First-principles data

PET-MAD-S 1.6 (machine-learned potential) run on MgCd5S6 [P3m1] finished: atomic volume = 25 A^3/atom
PBE run on TlSbS3 [Pnma] finished: atomic volume = 26 A^3/atom
PET-OMat-S (machine-learned potential) run on Cd3Pd3Sb2 [#6] finished: atomic volume = 20 A^3/atom
PBE run on BaSSnTe [#25] finished: atomic volume = 36 A^3/atom
PBE run on AlInO3 [#161], +3% biaxial strain in the (0001) plane finished: atomic volume = 11 A^3/atom
PBE+D3(BJ) run on Al4BiP2Sb [#25], +1.2% uniaxial strain along [010] finished: atomic volume = 25 A^3/atom
PET-OMat-S (machine-learned potential) run on BaH2 [P-62m] finished: atomic volume = 19 A^3/atom [lab value: BaH2 (Pnma): volume 18.54 Å³/atom (diffraction)]
MACE-MPA-0 (machine-learned potential) run on Hf2O8SiSn [#65] finished: atomic volume = 11 A^3/atom
LDA run on ilmenite-type MgGeO3 [R-3] finished: atomic volume = 9 A^3/atom [lab value: volume 9.67 Å³/atom (diffraction)]
PET-MAD-S 1.6 (machine-learned potential) run on Se4TiZr [#119], -1.5% uniaxial strain along [100] finished: atomic volume = 24 A^3/atom [lab value: unstrained Se4TiZr (P2/m): volume 23.13 Å³/atom (diffraction)]
rigid-ion Morse (force field) run on lithium niobate-type zinc metagermanate finished: atomic volume = 9 A^3/atom
RPBE+D3 run on lithium thiophosphate [#121], -2% uniaxial strain along [110] finished: atomic volume = 19 A^3/atom
PET-OMAD-S (machine-learned potential) run on MgScGe2 [Amm2] finished: atomic volume = 19 A^3/atom
PBEsol run on MoRu [#166] finished: atomic volume = 14 A^3/atom
PBE run on blue gold (AuIn2) finished: atomic volume = 25 A^3/atom [lab value: volume 22.91 Å³/atom (diffraction)]
PW91 run on Sn2CGe [Pm] finished: atomic volume = 20 A^3/atom